{"compound": "NbTiN", "space_group": "P4/nmm", "method": "BEEF-vdW", "remark": "without LO-TO splitting", "highest Γ-point phonon frequency [cm-1]": 579}
{"compound": "Cd2Zn2SeTe3", "space_group": "Amm2", "method": "PET-OMat-S+D3(BJ) (machine-learned potential)", "v_t (polycrystal) [km/s]": 1.722, "θ_D from elastic constants [K]": 185.5}
{"compound": "Zr2AgNi3In2", "space_group": "P-4m2", "system": "+3% uniaxial strain along [001], other dimensions held", "method": "SOGGA11", "D(E) averaged from about 0.2 eV below to about 0.2 eV above E_F [states/eV per atom]": 0.749, "elastic strain energy [meV/atom]": 4.744, "σ (uniaxial, tension positive) [GPa]": 3.740}
{"compound": "MgGeTeO6", "space_group": "P312", "method": "DFT (r2SCAN)", "remark": "doubtful", "directional harmonic mean hole mass ⟨1/m_h*⟩⁻¹ [m₀]": 2.979}
{"compound": "V2CSn", "space_group": "Ama2", "method": "DFT (PBEsol)", "volume per atom [Å³ per atom]": 15.6}
{"compound": "TaCd", "space_group": "Cmme", "method": "DFT (r2SCAN)", "volume per atom [Å³ per atom]": 19.2}
{"compound": "α-cristobalite SiO2", "experimental value": "C33 42.4 GPa (Brillouin scattering), C44 67.2 GPa (Brillouin scattering), Poisson's ratio -0.164 (single crystal, Brillouin scattering), Debye temperature 475 K (cristobalite, low-temperature limit); SiO2 (amorphous, fused quartz): longitudinal speed of sound 5.96 km/s, transverse speed of sound 3.74 km/s (298 K, Brillouin scattering)", "method": "rev-vdW-DF2", "elastic stiffness c33 [GPa]": 42.10, "elastic stiffness c44 [GPa]": 65.55, "VRH Poisson's ratio": -0.051, "aggregate compressional wave velocity V_P [km/s]": 5.608, "v_t (polycrystal) [km/s]": 4.061, "θ_D from elastic constants [K]": 548.0}
{"compound": "BaAu2As2", "space_group": "P21/m", "method": "PET-OMat-S (machine-learned potential)", "remark": "without LO-TO splitting", "highest Γ-point phonon frequency [cm-1]": 168}